Computed values

rock-salt PbTe (Fm-3m), Pb vacancy by DFT-HSE06 => E(−2/+2) - E_VBM 0.14 eV, E_CBM - E(−2/+2) 1.01 eV
MgO (P63/mmc), holes by HSE06 + SOC => thermopower S with 1e+18 carriers/cm³ at 600 K 772 μV/K, thermopower S with 1e+19 carriers/cm³ at 600 K 573 μV/K, thermopower S with 1e+20 carriers/cm³ at 600 K 377 μV/K, thermopower S with 1e+21 carriers/cm³ at 600 K 193 μV/K
cotunnite HfO2 (Pnma), Sc_{Hf}, at the allowed chemical potentials that minimize its formation energy by r2SCAN with HSE06 band edges => formation energy (E_F = E_g/2) 0.24 eV
ZnSrBa (I4mm) by DFT-r2SCAN => EFG tensor eigenvalue V_zz for Ba -2.77 ×10²¹ V/m², Ba quadrupolar asymmetry parameter η_Q 0.00, abs(C_Q) for Ba 15.8 MHz, max. NQR freq. (Ba) 7.90 MHz, EFG tensor eigenvalue V_zz for Sr 1.76 ×10²¹ V/m², Sr quadrupolar asymmetry parameter η_Q 0.00
AuYOTe (Cmme), 197Au Mössbauer spectroscopy by DFT-r2SCAN => Mössbauer quadrupole splitting of gold -2.53 mm/s, EFG tensor eigenvalue V_zz for Au -22.7 ×10²¹ V/m², Au quadrupolar asymmetry parameter η_Q 0.56
CsNpP2O8 (P-3), evaluated at temperature T = 300 K by DFT-r2SCAN => percentage contribution of four-phonon processes to the scattering of heat-carrying phonons 17, tunnelling contribution as a percentage of thermal conductivity 12
Mn2LiNa3O6 (C2/m) by r2SCAN + SOC => μ_orb of Mn (spins ∥ [0.30 0 1]) -0.014 μB, Mn orbital moment for magnetization along the b axis -0.013 μB
LuYO4 (Cm) by DFT-r2SCAN => hole effective mass including the polaron correction 6.8 mₑ
In3PdIr2Mg3 (P-62m), 193Ir Mössbauer spectroscopy by DFT-r2SCAN => Mössbauer quadrupole splitting of iridium 0.52 mm/s, EFG tensor eigenvalue V_zz for Ir 3.36 ×10²¹ V/m², Ir quadrupolar asymmetry parameter η_Q 0.00
Cu6Zn3Sn3Se4S8 (Cm), Sb on Sn's site, site 2a at 0.0 0 0.51 by DFT-HSE06 => E(0/+1) - E_VBM 0.45 eV, E_CBM - E(0/+1) 0.47 eV
InMg2Y2 (Cmmm) by DFT-r2SCAN => T_CW 343 K
AlMn3Ti4 (P4/mmm) by r2SCAN + SOC => magnetocrystalline anisotropy K -0.063 MJ/m³, anisotropy energy E_ani -0.015 meV per magnetic atom
Pt5Co (C2/m) by DFT-r2SCAN => PDOS(E_F) of cobalt 3d orbitals per eV per atom of Co 0.64, PDOS(E_F) of platinum 5d orbitals per eV per atom of Pt 0.79
film of P4_2/mnm MnO2(101) on R-3m Bi2Te3(0001) by r2SCAN+rVV10 with HSE06 band edges => hole barrier from the film into the substrate -1.55 eV, electron barrier from the substrate into the film 0.14 eV
orthorhombic α-CuSCN, based on the r2SCAN crystal structure by G0W0 and the Bethe-Salpeter equation, for the lowest exciton, which may be dark or indirect => calculated E_g (optical) 3.67 eV; vs measured: CuSCN (phase not stated): band gap 3.5 eV
Ag3AsO4 (C2/c) by GW (G₀W₀@r2SCAN) => calculated VBM–CBM gap 1.59 eV; vs measured: Ag3AsO4 (P-43n): band gap 1.6 eV (powder)
Mo15Se19 (R-3c) by DFT-r2SCAN => universal anisotropic index 3.2
Pd6Pr3Sb5 (Pmmn), Vac_{Sb}⁰, 2a position, fractional coordinates 0.25, 0.25, 0.84, antimony-rich environment by DFT-r2SCAN => unrelaxed E_form 2.67 eV
AuYCsTe3 (Cmcm) by r2SCAN+rVV10 => EFG tensor eigenvalue V_zz for Au -9.00 ×10²¹ V/m², Au quadrupolar asymmetry parameter η_Q 0.78, abs(C_Q) for Au 119 MHz, max. NQR freq. (Au) 65.3 MHz
AuCuCoLa2 (Cmcm) by r2SCAN + SOC => La orbital moment for magnetization along the c axis -0.016 μB, La orbital moment for magnetization along the b axis -0.011 μB
PtRh2Zr (P4/mmm) by DFT-r2SCAN => EFG tensor eigenvalue V_zz for Pt -8.46 ×10²¹ V/m², Pt quadrupolar asymmetry parameter η_Q 0.00
Mn2BaP2 (I4/mmm) by DFT-r2SCAN => Néel temperature 382 K, mean-field critical temperature 1070 K, width of the magnon spectrum 131 meV, minimum magnon velocity v_min 30 km/s; vs measured: Néel temperature 795 K (by magnetic susceptibility, on a single crystal)
IrCr3Nb2 (P6_3/mmc) by DFT-r2SCAN => EFG tensor eigenvalue V_zz for Ir -12.5 ×10²¹ V/m², Ir quadrupolar asymmetry parameter η_Q 0.30, abs(C_Q) for Ir 247 MHz, max. NQR freq. (Ir) 125 MHz
BaAlBO3F2 (P-62c), Eu_{Ba}, at the allowed chemical potentials that minimize its formation energy by r2SCAN with HSE06 band edges (remark: further charges may be stable) => defect formation energy of the +1 charge state for E_F at the valence band edge -2.21 eV, defect formation energy of the 0 charge state for E_F at the valence band edge 0.50 eV
CrGeTe3 (R-3) by r2SCAN + SOC => magnetocrystalline anisotropy K 0.010 MJ/m³, anisotropy energy E_ani 0.0090 meV per magnetic atom
Pm-3m AuZn(110)/R3m NiS(11-20) by r2SCAN+rVV10 => separation work 1.35 J/m², shortest distance across the interface 2.34 angstrom, contact potential V_c -0.59 eV
m-Al13Co4 (C2/m) by DFT-r2SCAN => average partial charge on cobalt by Bader partitioning -4.86 e, average partial charge on aluminum by Bader partitioning 1.49 e
Zr6Co5Ru (Cmmm) by r2SCAN + SOC => Ru orbital moment for magnetization along the c axis 0.010 μB, orbital contribution to the Ru magnetic moment with spins oriented along the a axis 0.011 μB
Sc3Co (Cmcm) by DFT-r2SCAN => EFG tensor eigenvalue V_zz for Co 5.51 ×10²¹ V/m², Co quadrupolar asymmetry parameter η_Q 0.84, abs(C_Q) for Co 55.9 MHz, max. NQR freq. (Co) 11.1 MHz
Sr3In4Pb (Cmcm), holes by r2SCAN + SOC (remark: The undoped crystal's own electrons and holes change the coefficient by 10 μV/K or more up to 10²⁰ per cm³ at 300 K, up to 10²¹ at 600 K and up to 10²¹ at 900 K, and the second set's often at heavier doping and lower temperature too. Those values hang on the overlap, and on giving electrons and holes the same relaxation time. r2SCAN can close a real gap. HSE06 gives these bands no gap) => thermopower S with 1e+18 carriers/cm³ at room temperature 1 μV/K
Hf2N2S (P-3m1), Vac_{N}, at the allowed chemical potentials that minimize its formation energy by r2SCAN with HSE06 band edges (remark: further charges may be stable) => formation energy (E_F = E_g/2) 0.08 eV
Ba2Au5Si2 (P4/mmm) by DFT-r2SCAN => T_vis of a 10 nm film 40 %